WC run on Ge1 S2 Se2 Sn1, two-dimensional (2D) nanosheet, +1% uniaxial strain along a shortest lattice vector finished: E_strain = 0.686 meV atom⁻¹, 2D uniaxial stress σ (positive in tension) = 0.651 N/m
PET-MAD-S 1.6 (machine-learned potential) run on Hf1 N3 Zr2 (P3̄m1) finished: formation energy from the elements = -1.96 eV atom⁻¹
DFT (PBE) run on AgAlB4C4 (P2/m), +1% uniaxial strain along [001], other dimensions held finished: E_strain = 0.163 meV atom⁻¹, σ (uniaxial, tension positive) = 1.484 GPa
revPBE run on Fe5 Pt2 Ru1 (Cmmm) finished: magnetization M = 1.80 Bohr magnetons per atom
DFT (PBE) run on Ge1 P1 Sb1 Zn2 (P4mm), at 1.5 GPa finished: density of states within about 0.2 eV of the Fermi energy = 0.331 states/eV per atom
DFT (PBE) run on Al1 Cu2 In1 O4 (P2/m) finished: min. O–1NN distance = 1.859 angstrom, maximum first-shell O–neighbour separation r_max = 2.211 angstrom
r2SCAN meta-GGA run on Ti (P6/mmm), +1.6% biaxial strain in the (11-20) plane finished: lowest Γ-point phonon frequency excluding acoustic modes (imaginary reported as negative) = 136.6 1/cm
HSE06 hybrid DFT run on Pt1 S4 Sn1, two-dimensional (2D) nanosheet, +1% biaxial strain in its plane finished: calculated band gap = 2.22 eV
DFT-LDA run on Cs2 F6 Fe1 Tl1 (Fm3̄m) finished: length of lattice vector a = 8.971 angstrom, ρ_calc = 5.888 g/cc, average nearest-neighbor distance = 2.240 angstrom, min. Fe–1NN distance = 1.923 angstrom, maximum first-shell Fe–neighbour separation r_max = 1.923 angstrom; vs lab value: a = 9.222 Å (cubic elpasolite)
DFT (PBE) run on InCrO3 (R3c), +2% biaxial strain in the (11-20) plane finished: magnetization M = 0.60 Bohr magnetons per atom
rigid-ion Morse (force field) run on Ge1 O8 Sn3 (Immm), +0.75% uniaxial strain along [010] finished: atomic volume = 11.4 Å3/atom
r2SCAN meta-GGA run on B2 In1 Sb3 (P3m1) finished: atomic volume = 23.7 Å3/atom
SevenNet-0 (machine-learned potential) run on Ga3As2Sb (P3m1) finished: single-crystal elastic constant C44 = 15.38 GPa, polycrystalline Poisson's ratio ν (Hill average) = 0.324, empirical-model Hv = 2.823 GPa, polycrystalline P-wave velocity = 3.721 km/s, v_t (polycrystal) = 1.899 km/s, Debye temperature from elastic wave velocities = 214.8 K
r2SCAN meta-GGA run on Ag1 Au2 In1 (Amm2) finished: density of states within about 0.2 eV of the Fermi energy = 0.299 states/eV per atom
MACE-MPA-0 (machine-learned potential) run on B1 Ga1 In1 N3 (Cm) finished: atomic volume = 10.6 Å3/atom
MACE-MPA-0+D3(BJ) (machine-learned potential) run on Ge1 O4 Si1 (P2₁) finished: formation energy from the elements = -2.40 eV atom⁻¹
DFT (PBEsol) run on Ge1 Mo1 Si3 W1 (Pm), -2% biaxial strain in the (001) plane finished: density of states within about 0.4 eV of the Fermi energy = 0.166 states/eV per atom, E_strain = 17.32 meV atom⁻¹, mean in-plane stress (negative in compression) = -10.39 GPa
DFT (PBEsol) run on Cd1 Hg4 S5 (I4̄m2) finished: formation energy from the elements = -0.27 eV atom⁻¹
DFT (PBE) run on ZnTe (P63mc), +0.75% uniaxial strain along [11-20] finished: CBM effective mass = 0.09 m_e; vs lab value: unstrained ZnTe (F-43m): electron mass = 0.13 m_e
DFT-LDA run on C2 Fe1 N2 S2 (C2/m) (remark: doubtful) finished: formation energy from the elements = -0.02 eV atom⁻¹
r2SCAN+rVV10 run on Br3 Cl3 Na2 Te1 (R3m) finished: directional harmonic mean hole mass ⟨1/m_h*⟩⁻¹ = 1.457 m_e
PET-MAD-S 1.6+D3(BJ) (machine-learned potential) run on Zn3S2Se (R3) finished: atomic volume = 20.3 Å3/atom
DFT-LDA run on As1 Ge2 Sb1 Se5 (P3m1) finished: calculated minimum direct band gap = 0.155 eV
DFT-LDA run on As1 Te1 (Fm3̄m), -0.5% biaxial strain in the (111) plane (remark: doubtful) finished: density of states within about 0.2 eV of the Fermi energy = 0.528 states/eV per atom, ⟨v_F⟩ = 14.87 10⁵ m/s
PET-MAD-S 1.6 (machine-learned potential) run on N2 Nb1 Ta1 (P6̄) finished: formation energy from the elements = -1.31 eV atom⁻¹
r2SCAN meta-GGA run on N4 Nb1 Sc2 Ta1 (P3m1) finished: density of states within about 0.4 eV of the Fermi energy = 0.106 states/eV per atom
HSE06@PBE run on beta-YDS, +1% uniaxial strain along [001] finished: calculated band gap = 6.67 eV
r2SCAN meta-GGA run on Br1 Fe1 Ni1 P1, two-dimensional (2D) nanosheet finished: density of states within about 0.2 eV of the Fermi energy = 0.526 states/eV per atom
DFT-LDA run on C1 Ge7 (P4̄3m) (remark: doubtful: it includes the strain energy of another functional's geometry) finished: formation energy from the elements = 0.33 eV atom⁻¹
DFT (PBE) run on HCdOCl (P63mc) (remark: without LO-TO splitting) finished: highest-frequency Γ mode without LO–TO splitting = 3647 1/cm
vdW-DF-cx run on Cu5 In3 O4 (C2) (remark: doubtful: it includes the strain energy of another functional's geometry) finished: formation energy from the elements = -0.45 eV atom⁻¹
AM05 run on Cu2ZnSnS4 (I-4), +3% biaxial strain in the (001) plane finished: calculated minimum direct band gap = 0.238 eV